{"compound": "Ru-Ir-Ag compound Ru2IrAg", "space_group": "Pmmm", "method": "PBEsol", "ρ(300 K) [μΩ·cm]": 17.4}
{"compound": "ordered Cs0.5K1.5Te", "space_group": "P-4m2", "method": "PBEsol", "calculated Eg [eV]": 1.85}
{"compound": "In5GaAsPSb4", "space_group": "Cm", "method": "PBEsol", "formation energy [eV/atom]": -0.10}
{"compound": "In2GaAs2Sb", "space_group": "P3m1", "system": "+0.8% uniaxial strain along [0001]", "method": "PET-MAD-S 1.6 (machine-learned potential)", "cell volume per atom [Å3/atom]": 28.8}
{"compound": "hafnium titanium sulfide Hf5TiS6", "space_group": "P-62m", "system": "-1% biaxial strain in the (0001) plane", "method": "PET-OMAD-S (machine-learned potential)", "lowest zone-centre optic mode frequency (negative when imaginary) [cm-1]": 126.7}
{"compound": "Cu2CdGeTe4", "space_group": "I-42m", "method": "HSE03", "calculated smallest valence-to-conduction band gap at the same k-point [eV]": 0.528}
{"compound": "Al6MoWCo4", "space_group": "I4/mmm", "method": "BEEF-vdW", "remark": "doubtful", "lowest zone-centre optic mode frequency (negative when imaginary) [cm-1]": 104.5}
{"compound": "BeCd3STe3", "space_group": "R3m", "method": "TM", "cell volume per atom [Å3/atom]": 28.7}
{"compound": "Hg3S2Se", "space_group": "C2/c", "system": "on the lattice of Pb3S2Se", "method": "HSE06", "calculated smallest valence-to-conduction band gap at the same k-point [eV]": 0.902}
{"compound": "HfSn3S6Se2", "space_group": "C2/m", "method": "rev-vdW-DF2", "formation energy [eV/atom]": -0.68}
{"compound": "gallium aluminum nitride GaAl2N3", "space_group": "I4/mmm", "system": "-0.8% biaxial strain in the (001) plane", "method": "LDA", "cell volume per atom [Å3/atom]": 8.4}
{"compound": "ordered Hf1.5Zr0.5In", "space_group": "P-3m1", "method": "HSE06", "electronic DOS in a window of about ±0.4 eV centered on the Fermi energy [states/eV per atom]": 0.749, "modulus of rigidity (Hill average) [GPa]": 54.78, "modulus of elasticity (Hill average) [GPa]": 141.0, "highest zone-center phonon frequency of the computed cell [cm-1]": 175.8, "ΔE_mix vs. P63/mmc Zr2In and P63/mmc Hf2In [meV per atom]": 0.601, "Poisson's ratio from the Hill-averaged bulk and shear moduli": 0.287}
{"compound": "Au2ZnSiS2Se2", "space_group": "C2", "method": "MACE-MPA-0 (machine-learned potential)", "cell volume per atom [Å3/atom]": 23.0}
{"compound": "Nb2FePtSn2", "space_group": "I-42d", "system": "-1.5% biaxial strain in the (100) plane", "method": "PBEsol", "cell volume per atom [Å3/atom]": 18.3}
{"compound": "SiO2", "space_group": "C222_1", "system": "+4.5% uniaxial strain along [001]", "method": "PBEsol0", "remark": "doubtful: the cell's symmetry or starting geometry may have kept it from a lower structure", "calculated smallest valence-to-conduction band gap at the same k-point [eV]": 8.164, "experiment": "unstrained SiO2 (P42/mnm): optical gap = 8.75 eV (single crystal, 290 K, optical absorption threshold)"}
{"compound": "LuHAt2", "space_group": "P6_3/mmc", "system": "at 4 GPa", "method": "r2SCAN+D3(BJ)", "remark": "without LO-TO splitting", "highest phonon wavenumber at q = 0 (without LO–TO splitting) [cm-1]": 931}
{"compound": "V-Co compound VCo", "space_group": "Pm-3m", "method": "r²SCAN", "cell volume per atom [Å3/atom]": 12.1}
{"compound": "La-Pd-Au-Ag compound LaPd2Au2Ag", "space_group": "Imm2", "method": "r2SCAN+SOC", "electronic DOS in a window of about ±0.4 eV centered on the Fermi energy [states/eV per atom]": 0.234}
{"compound": "calcium gold phosphide CaAu4P2", "space_group": "R-3m", "method": "HSE06", "cell volume per atom [Å3/atom]": 19.0}
{"compound": "MgGeAsP", "space_group": "I2_12_12_1", "method": "r²SCAN", "formation energy [eV/atom]": -0.38}
{"compound": "tin cadmium zinc selenide SnCdZn6Se8", "space_group": "P-42m", "method": "HSE06", "D_calc [g/cm3]": 5.094, "average nearest-neighbor distance [Å]": 2.527, "a [Å]": 5.888, "unit-cell parameter c [Å]": 11.80, "mean bond length between the Sn site and its 4 nearest neighbours [Å]": 2.839}
{"compound": "SrCaPbSnO6", "space_group": "Pc", "method": "HSE06", "highest zone-center phonon frequency of the computed cell [cm-1]": 690.7, "ΔE_mix vs. P21/c Sr2PbSnO6 and P21/c Ca2PbSnO6 [meV per atom]": 7.033}
{"compound": "Zr3S4Se2", "space_group": "P3m1", "method": "LAK", "calculated smallest valence-to-conduction band gap at the same k-point [eV]": 1.498}
{"compound": "BeO", "space_group": "Pm-3n", "method": "evGW0@r2SCAN", "calculated smallest valence-to-conduction band gap at the same k-point [eV]": 7.980, "experiment": "BeO (P63mc): band gap = 10.59 eV (ground-state structure, not zinc-blende; at Γ)"}
{"compound": "LiMg2NS", "space_group": "P4/mmm", "method": "HSE06", "remark": "doubtful: it includes the strain energy of another functional's geometry", "formation energy [eV/atom]": -1.05}
{"compound": "LuNbO4", "space_group": "P4/nbm", "method": "HSE06", "formation energy [eV/atom]": -3.30}
{"compound": "Ga2AlN2As", "space_group": "P3m1", "method": "SG4", "electronic DOS in a window of about ±0.4 eV centered on the Fermi energy [states/eV per atom]": 0.151}
{"compound": "MgZnGe2O6", "space_group": "C2/c", "method": "MACE-MPA-0 (machine-learned potential)", "bulk modulus B0 [GPa]": 68}
{"compound": "niobium ruthenium silicide NbRuSi", "space_group": "P-6m2", "method": "r²SCAN", "calculated Eg [eV]": 0.00, "experiment": "NbRuSi (TiFeSi type, oI36, Ima2): band gap = 0 eV (a metal, no gap)"}
{"compound": "Ti4PAsBiSb", "space_group": "P2/m", "system": "+1.5% biaxial strain in the (001) plane", "method": "r²SCAN", "cell volume per atom [Å3/atom]": 19.5}
{"compound": "ZrHf2SSe5", "space_group": "P3m1", "system": "-1% uniaxial strain along [11-20]", "method": "optB88-vdW", "calculated smallest valence-to-conduction band gap at the same k-point [eV]": 0.865}
{"compound": "zirconium copper phosphide ZrCu5P", "space_group": "P4/mmm", "method": "vdW-DF3-opt2", "formation energy [eV/atom]": 0.07}